Crystal	Space group	Case	Method	Remark	Bulk modulus [GPa]	observed
α-lithium aluminate	R-3m	biaxially strained by +0.8% in the (11-20) plane	DFT-PBEsol	-	140	-
GeSi5	I-4m2	-	PET-OMAD-S (machine-learned potential)	-	84	-
CuTaW2 intermetallic	P4mm	-	EAM (force field)	doubtful: it relaxed to a cell whose proportions differ from the given one's by over 8%	208	-
rocksalt lead telluride	-	-	GFN1-xTB (tight binding)	-	96	bulk modulus 39.8 GPa
InBN2	P-4m2	-	DFT (LDA)	-	233	-
Ag	Fm-3m	-	DFT-PBEsol	-	118	bulk modulus 100.7 GPa (fcc)
Na4HCl3	Pm-3m	-	PET-OMAD-S (machine-learned potential)	-	26	-
hafnium zirconium nitride (HfZr2N3)	I4/mmm	-	DFT-PBEsol	-	274	-